HSEsol run on As1 Au1 Ca1 (P63/mmc) finished: calculated band gap = 0.0 eV
GGA-PBE run on As2 Ni2 Sr1 (I4/mmm), +2% equibiaxial strain in (001) finished: lattice constant a = 4.238 Å, lattice constant c = 10.25 Å, density = 6.402 g/cm³, mean distance to the nearest neighbour = 2.582 Å, shortest distance from Sr to its first shell of neighbours = 3.325 Å, longest distance from Sr to its first shell of neighbours = 4.238 Å; vs lab value: unstrained As2 Ni2 Sr1 (ThCr2Si2-type collapsed tetragonal, I4/mmm): a = 4.148, c = 10.231 Å (single crystal, 300 K, single-crystal XRD)